Calculated properties

According to TPSS, Sr2Zn4Ga3Sn [P-4m2] (at 2 GPa) has an average DOS within approximately ±0.2 eV of the Fermi level of 0.337 states/eV per atom. At the vdW-DF-cx level, Zr4Co3NiSi4 [Pm] shows an average DOS within approximately ±0.4 eV of the Fermi level of 0.698 states/eV per atom. At the PBEsol level, Sc6Al2O [Fm-3m] shows an E_form of -0.95 eV atom⁻¹. According to r2SCAN, Cu2O [Fm-3m] (remark: doubtful: the cell is unstable against strain in DFT) has a C11 of 170.9 GPa, a C12 of 122.5 GPa and a C44 of -23.06 GPa. At the MACE-MPA-0 (machine-learned potential) level, CsRbAgAs [P21/m] shows an atomic volume of 36.1 A^3/atom. At the r2SCAN level, BiTaO4 [Cmc21] shows an atomic volume of 13.9 A^3/atom. In experiments on BiTaO4 (Pnna), the volume is 13.72 Å³/atom (diffraction). At the DD-RSH-CAM level, Bi3NbO7 [C2221] (+2.4% isotropic strain within the (010) plane) shows a computed smallest direct gap of 3.571 eV. At the MACE-MPA-0 (machine-learned potential) level, Y6ScInN8 [P2/m] shows an atomic volume of 14.2 A^3/atom. According to rVV10, C10H22MnN4O16P4 [P-1] (at 2.5 GPa) (remark: without LO-TO splitting) has a highest Γ-point phonon frequency of 3491 cm⁻¹. According to CHGNet 0.3.0 (machine-learned potential), SnSi2O6 [C222] (-2.4% isotropic strain within the (001) plane) has an atomic volume of 16.6 A^3/atom. At the PET-OMat-S (machine-learned potential) level, BiNbO4 [Cmc21] shows an atomic volume of 14.7 A^3/atom. Experimentally, BiNbO4 (P-1) has a volume of 13.55 Å³/atom (diffraction). At the r2SCAN level, Mo2Ag3Co3 [Amm2] (under uniaxial strain of +3% in the [010] direction) shows an average DOS within approximately ±0.2 eV of the Fermi level of 0.609 states/eV per atom, a spin polarization near E_F of 24.58 % and a highest spin magnetic moment among all atomic sites of 1.610 μ_B. At the HSE06 level, CdF2 [Pnma] (+1% isotropic strain within the (010) plane) shows a longest F bond length in the first coordination shell of 2.351 angstrom and a strain component in the direction normal to (010) of -0.851 %. According to WC, Sr3WO6 [C2/m] (remark: doubtful: it includes the strain energy of another functional's geometry) has an E_form of -2.80 eV atom⁻¹. According to PET-OMat-S (machine-learned potential), MnAg3 [P4/mmm] has a Hill shear modulus of 28.04 GPa, a Young's modulus (Voigt–Reuss–Hill average) of 75.95 GPa, a Hill-averaged Poisson ratio of 0.354, a polycrystalline longitudinal sound velocity of 3.706 km s⁻¹, a transverse sound velocity v_t of the polycrystalline aggregate of 1.760 km s⁻¹ and an elastic Debye temperature θ_D of 227.7 K. At the SevenNet-l3i5 (machine-learned potential) level, Sc2Pt3Pd3 [Pmmm] shows a minimum optical phonon frequency ω_min at the Γ point (imaginary modes negative) of 78.29 cm⁻¹. At the PBEsol level, Ba2LaTaO6 [C2/m] ([100] axis strained by +1%, remaining dimensions unchanged) (remark: doubtful) shows an electron band mass of 0.74 mₑ. According to HSE06, In2Ga2BAs5 [I-4m2] has an atomic volume of 22.8 A^3/atom. At the N12 level, SrPdCu4 [P-6m2] (-0.75% isotropic strain within the (0001) plane) shows an atomic volume of 16.1 A^3/atom. At the r2SCAN level, PuSb [P4/mmm] (remark: doubtful: it relaxed to a cell whose proportions differ from the given one's by over 8%) shows an E_form of -0.92 eV atom⁻¹. Experimentally, PuSb (Fm-3m) has a formation enthalpy of -150 kJ/mol (298 K). According to LDA, CrMn2 [Fd-3m] has an average DOS within approximately ±0.2 eV of the Fermi level of 1.438 states/eV per atom. At the PBEsol level, Fe2PtMnNi4 [P4/mmm] shows a B_0 of 201 GPa. At the PBEsol level, RuCo3 [P4/mmm] (lattice fixed to that of MnCo3) shows a magnetic moment per atom of 1.23 μ_B/atom. According to PBEsol, FePd8 [I4/mmm] has an atomic volume of 14.3 A^3/atom. At the r2SCAN level, Zr4RhCo [I422] shows an E_form of -0.38 eV atom⁻¹. According to r2SCAN, BeCdSe2 [I-42d] has a B_0 of 64 GPa. At the AM05 level, Ta2Mo5 [R-3m] shows an atomic volume of 15.8 A^3/atom. At the HSE06 level, PbHgSeTe [P2/m] shows a computed E_gap of 0.00 eV. According to B1WC, InB2N3 [P63/m] (P = 1 GPa) has a computed smallest direct gap of 3.002 eV. At the LDA level, Sc2MnAgC [P4/mmm] (remark: not the ground state; doubtful) shows a Hill shear modulus of 74.29 GPa, a Young's modulus (Voigt–Reuss–Hill average) of 190.9 GPa, a C11 of 281.7 GPa, a C12 of 38.21 GPa, a C13 of 76.49 GPa and a C33 of 419.9 GPa. At the PBEsol level, Co8NiPd [P3m1] shows a magnetic moment per atom of 1.39 μ_B/atom. At the r2SCAN level, Zr3Ti3Sn2 [P-6m2] shows a unit cell dimension a of 6.131 angstrom, a cell length c of 4.970 angstrom, a crystal density of 6.720 g/cc and an average nearest-neighbour interatomic distance of 3.040 angstrom.